Calculated properties

MoRh6Sn (P4/mmm) by r²SCAN => crystal density 11.89 g cm⁻³, average distance from each atom to its closest neighbor 2.685 Å, unit-cell parameter a 5.493 Å, unit-cell edge length c 3.853 Å, average distance from the Sn site to its 12 nearest neighbors 2.774 Å
CaCo2O6 (P-31m) by PBEsol => crystal density 4.217 g cm⁻³, average distance from each atom to its closest neighbor 1.877 Å, unit-cell parameter a 4.813 Å, unit-cell edge length c 4.984 Å, average distance from the Co site to its 6 nearest neighbors 1.819 Å
Ga2TeSH2 (P1) by r2SCAN+D3(BJ) => crystal density 3.910 g cm⁻³, average distance from each atom to its closest neighbor 1.859 Å, unit-cell parameter a 3.840 Å, unit-cell edge length b 6.583 Å, unit-cell edge length c 10.77 Å, S–neighbour distance averaged over the 3 closest atoms 2.365 Å
BaCaTiSnO6 (F-43m) by HSE06 => crystal density 5.745 g cm⁻³, average distance from each atom to its closest neighbor 2.133 Å, unit-cell parameter a 7.983 Å, Ba–neighbour distance averaged over the 12 closest atoms 2.823 Å, Ca–neighbour distance averaged over the 12 closest atoms 2.823 Å
Ba2Y2AsP (Imma) by r²SCAN => crystal density 4.201 g cm⁻³, average distance from each atom to its closest neighbor 3.089 Å, unit-cell parameter a 6.390 Å, unit-cell edge length b 6.392 Å, unit-cell edge length c 21.61 Å, average distance from the Y site to its 8 nearest neighbors 3.057 Å
Cd4BrCl7 (Pm) by r2SCAN+D3(BJ) => crystal density 4.238 g cm⁻³, average distance from each atom to its closest neighbor 2.651 Å, unit-cell parameter a 6.677 Å, unit-cell edge length b 3.859 Å, unit-cell edge length c 12.03 Å, conventional unit cell angle β 100.6 deg
YScGeO5 (C2/c) by r²SCAN => crystal density 4.705 g cm⁻³, average distance from each atom to its closest neighbor 1.858 Å, unit-cell parameter a 6.730 Å, unit-cell edge length b 9.060 Å, unit-cell edge length c 7.178 Å, conventional unit cell angle β 112.5 deg
VZr2S3Se3 (P3m1) by r2SCAN+rVV10 => crystal density 4.619 g cm⁻³, average distance from each atom to its closest neighbor 2.546 Å, unit-cell parameter a 3.631 Å, unit-cell edge length c 17.83 Å, average distance from the V site to its 6 nearest neighbors 2.498 Å
In2Cu (C2/c) by r²SCAN => crystal density 8.001 g cm⁻³, average distance from each atom to its closest neighbor 2.822 Å, unit-cell parameter a 4.686 Å, unit-cell edge length b 9.919 Å, unit-cell edge length c 5.731 Å, conventional unit cell angle β 114.0 deg
Ca4CoCuAg2N2 (I4/mmm) by r²SCAN => crystal density 4.729 g cm⁻³, average distance from each atom to its closest neighbor 2.351 Å, unit-cell parameter a 7.099 Å, average distance from the Ca site to its 2 nearest neighbors 2.510 Å
SrAg2GaIn (Imm2) by r²SCAN => crystal density 6.858 g cm⁻³, average distance from each atom to its closest neighbor 2.796 Å, unit-cell parameter a 4.495 Å, unit-cell edge length b 4.628 Å, unit-cell edge length c 11.36 Å, average distance from the In site to its 4 nearest neighbors 2.762 Å
ordered Hf0.25Zr0.75S2 (Pm) by r2SCAN+D3(BJ) => crystal density 4.282 g cm⁻³, average distance from each atom to its closest neighbor 2.553 Å, unit-cell parameter a 6.343 Å, unit-cell edge length b 3.664 Å, unit-cell edge length c 12.01 Å, conventional unit cell angle β 100.1 deg
PtRh4Ti5 (P4/mmm) by r²SCAN => crystal density 9.396 g cm⁻³, average distance from each atom to its closest neighbor 2.684 Å, unit-cell parameter a 3.215 Å, unit-cell edge length c 14.47 Å, average distance from the Pt site to its 8 nearest neighbors 2.714 Å
PbSiS4 (I-4) by r²SCAN => crystal density 3.795 g cm⁻³, average distance from each atom to its closest neighbor 2.190 Å, unit-cell parameter a 5.813 Å, unit-cell edge length c 9.414 Å, average distance from the Pb site to its 4 nearest neighbors 2.538 Å
BaCa2Bi2 (P-3m1) by PBEsol => crystal density 5.372 g cm⁻³, average distance from each atom to its closest neighbor 3.264 Å, unit-cell parameter a 5.227 Å, unit-cell edge length c 8.300 Å, Ba–neighbour distance averaged over the 11 closest atoms 3.919 Å, Ca–neighbour distance averaged over the 11 closest atoms 3.814 Å
Y4Hf3ZrPb4 (C2/m) by r²SCAN => crystal density 9.445 g cm⁻³, average distance from each atom to its closest neighbor 3.123 Å, unit-cell parameter a 6.194 Å, unit-cell edge length b 16.60 Å, unit-cell edge length c 6.194 Å, conventional unit cell angle β 90.42 deg
Mg2LaYNi4Ga4 (C2/m) by r²SCAN => crystal density 6.309 g cm⁻³, average distance from each atom to its closest neighbor 2.571 Å, unit-cell parameter a 15.54 Å, unit-cell edge length b 4.175 Å, unit-cell edge length c 7.231 Å, conventional unit cell angle β 117.6 deg
NaLiCdSiS2Se2 (P1) by r²SCAN => crystal density 3.399 g cm⁻³, average distance from each atom to its closest neighbor 2.333 Å, unit-cell parameter a 5.614 Å, unit-cell edge length b 5.664 Å, unit-cell edge length c 7.071 Å, average distance from the Li site to its 4 nearest neighbors 2.515 Å
ordered KBr0.25Cl0.75 (Imm2) by r²SCAN => crystal density 1.772 g cm⁻³, average distance from each atom to its closest neighbor 3.104 Å, unit-cell parameter a 5.405 Å, unit-cell edge length b 12.64 Å, unit-cell edge length c 9.400 Å, Cl–neighbour distance averaged over the 5 closest atoms 3.123 Å
Ge3Pb5 (R3m) by r²SCAN => crystal density 7.581 g cm⁻³, average distance from each atom to its closest neighbor 2.754 Å, unit-cell parameter a 4.533 Å, unit-cell edge length c 46.31 Å, average distance from the Pb site to its 4 nearest neighbors 2.895 Å
BiOF (R-3m) by PBEsol => crystal density 8.824 g cm⁻³, average distance from each atom to its closest neighbor 2.325 Å, unit-cell parameter a 3.967 Å, unit-cell edge length c 20.21 Å, average distance from the Bi site to its 8 nearest neighbors 2.465 Å [observed: BiOF (zavaritskite, P4/nmm): density 9.21 g/cm³ (from X-ray cell)]
Ag2Cu2Al7In (Fmm2) by r²SCAN => crystal density 5.055 g cm⁻³, average distance from each atom to its closest neighbor 2.512 Å, unit-cell parameter a 8.317 Å, unit-cell edge length b 8.326 Å, unit-cell edge length c 12.27 Å, In–neighbour distance averaged over the 10 closest atoms 2.855 Å
ZrNbCr4 (F-43m) by r²SCAN => crystal density 7.566 g cm⁻³, average distance from each atom to its closest neighbor 2.617 Å, unit-cell parameter a 7.008 Å, average distance from the Zr site to its 16 nearest neighbors 2.938 Å
Heusler MnNi2Al by r²SCAN => crystal density 6.901 g cm⁻³, average distance from each atom to its closest neighbor 2.497 Å, unit-cell parameter a 5.767 Å, average distance from the Ni site to its 8 nearest neighbors 2.497 Å [observed: a = 5.818 Å (powder, X-ray diffraction)]